First-principles data

Within r2SCAN, 2H-WTe2 (P63/mmc) is found to have a bulk modulus B of 28 GPa. Mg1 S1 Se1 Zn1 (P3m1) was studied in r2SCAN, where its bulk modulus B equals 62 GPa. Within r²SCAN+rVV10, Ac1 Br2 F5 Pb2 (P6₃/mmc) is found to have a bulk modulus B of 35 GPa. nickelous nitrate (P1̄) was studied in PBEsol, where its bulk modulus B equals 15 GPa. Ba1 O21 V8 (P1̄) was studied in r2SCAN, where its bulk modulus B equals 68 GPa. Sr3GaSb3 (P21/c) was studied in r²SCAN+rVV10, where its bulk modulus B equals 39 GPa. Experimentally, it has a bulk modulus of 39.4 GPa (polycrystal, 98% dense, 300 K, ultrasonic sound velocities). Ge3 Ir1 Sn1 (P3₁21) was studied in r2SCAN, where its bulk modulus B equals 111 GPa. Within r²SCAN+rVV10, Al6 Bi1 Li1 O32 V8 (R3) is found to have a bulk modulus B of 58 GPa. Within r2SCAN, Ni4 P4 Tb3 (Immm) is found to have a bulk modulus B of 144 GPa. Within r²SCAN+D4, Sb2Te3 (P21/m) is found to have a bulk modulus B of 25 GPa. In the lab, Sb2Te3 (R-3m) shows a bulk modulus of 40 GPa (equation of state with B' = 4.0). Within r²SCAN+rVV10, Na2BiSbSe4 (P2/m) is found to have a bulk modulus B of 42 GPa. Within r²SCAN+rVV10, B2 Ba1 Ir2 (I4/mmm) is found to have a bulk modulus B of 113 GPa. Within r2SCAN, Sc6Ta3C6S2Br (P63/mmc) is found to have a bulk modulus B of 166 GPa. calcium boride (Pm3̄m) was studied in r2SCAN, where its bulk modulus B equals 155 GPa. In the lab, it shows a bulk modulus of 170 GPa (powder, synchrotron XRD in a diamond anvil cell at room temperature). Within r2SCAN, Ga5 Os2 Si1 (Pnnm) is found to have a bulk modulus B of 138 GPa. Cd1 H2 O4 Pt1 (C2/m) was studied in r2SCAN, where its bulk modulus B equals 110 GPa.